Simulation summary

WMoSe4 in P-6m2, +3.6% biaxial strain in the (0001) plane by SevenNet-0+D3(BJ) (machine-learned potential) (remark: without LO-TO splitting) => highest zone-center phonon 326 cm-1
Mg6Se5Te in P3m1 by DFT-PBE (remark: without LO-TO splitting) => highest zone-center phonon 316 cm-1
3C-SiC in F-43m, -1% biaxial strain in the (001) plane by DFT-PBEsol (remark: without LO-TO splitting) => highest zone-center phonon 801 cm-1 [expt.: unstrained SiC (3C (zinc blende), F-43m): highest zone-centre phonon = 797.5 cm⁻¹ (292 K, FTIR reflectance)]
ordered Ga0.6In0.4P in R3m by PET-OMAD-S (machine-learned potential) (remark: without LO-TO splitting) => highest zone-center phonon 371 cm-1
scandium orthoaluminate in R3m by MACE-MPA-0 (machine-learned potential) (remark: without LO-TO splitting) => highest zone-center phonon 620 cm-1
ordered HgSe0.5Te0.5 in R3m by PET-OMAD-S+D3(BJ) (machine-learned potential) (remark: without LO-TO splitting) => highest zone-center phonon 170 cm-1
ordered Zr0.5Ti0.5Se2, two-dimensional (2D) nanosheet, ε_biax = -1.6% in plane by PET-OMat-S (machine-learned potential) (remark: without LO-TO splitting) => highest zone-center phonon 286 cm-1
strontium cadmium fluoride (SrCdF4) in P4/mmm by DFT-PBEsol (remark: without LO-TO splitting) => highest zone-center phonon 376 cm-1
GaAlNP in R3m, at a pressure of 5 GPa by DFT-r2SCAN (remark: without LO-TO splitting) => highest zone-center phonon 581 cm-1
ordered Ga0.5Al0.5N in P3m1, (11-20) biaxial strain, ε = +1.5% by DFT-PBE (remark: without LO-TO splitting) => highest zone-center phonon 661 cm-1
Sc2Se2Te in R3m, (0001) biaxial strain, ε = -1% by PBE+D3(BJ) (remark: without LO-TO splitting) => highest zone-center phonon 280 cm-1
PtSe2, sheet by DFT-PBE (remark: without LO-TO splitting) => highest zone-center phonon 223 cm-1
ordered Sc0.5In0.5N in R-3m by PET-OMat-S+D3(BJ) (machine-learned potential) (remark: without LO-TO splitting) => highest zone-center phonon 567 cm-1
disilver sulfide in Fm-3m, at the lattice parameters of Na2S by PBEsol+D3(BJ) (remark: without LO-TO splitting) => highest zone-center phonon 63 cm-1
ordered Sn0.0625Ge0.0625Si0.875 in P-42m by GFN1-xTB (tight binding) (remark: without LO-TO splitting) => highest zone-center phonon 462 cm-1
rock salt sodium bromide by PBE+D3(BJ) (remark: without LO-TO splitting) => highest zone-center phonon 146 cm-1 [expt.: NaBr (Fm-3m): highest zone-centre phonon = 135 cm⁻¹ (film, far-infrared transmission)]
Ru-Ir-Ni compound RuIr2Ni in P3m1 by DFT-PBEsol (remark: without LO-TO splitting) => highest zone-center phonon 267 cm-1
lead hafnium titanium oxide (Pb2HfTiO6) in I4mm by DFT-PBEsol (remark: without LO-TO splitting) => highest zone-center phonon 807 cm-1
Mg2PdAg in P4/mmm, +2.4% biaxial strain in the (110) plane by PET-OMat-S (machine-learned potential) (remark: without LO-TO splitting) => highest zone-center phonon 253 cm-1
NiAs-type MnSe in P63/mmc, +2% biaxial strain in the (0001) plane by PET-OMat-S (machine-learned potential) (remark: without LO-TO splitting) => highest zone-center phonon 193 cm-1
ordered CdSe0.5Te0.5 in R3m, under biaxial strain of +2.4% in the (0001) plane, other dimensions fixed by bond-order (force field) (remark: without LO-TO splitting) => highest zone-center phonon 203 cm-1
NbWCo6 in P-6m2 by DFT-PBEsol (remark: without LO-TO splitting) => highest zone-center phonon 312 cm-1
Cd3HgSTe3 in Pmm2 by PET-OMat-S (machine-learned potential) (remark: without LO-TO splitting) => highest zone-center phonon 244 cm-1
InGa3TeSe3 in P3m1, (0001) biaxial strain, ε = -1.5% by PBE+D3(BJ) (remark: without LO-TO splitting) => highest zone-center phonon 302 cm-1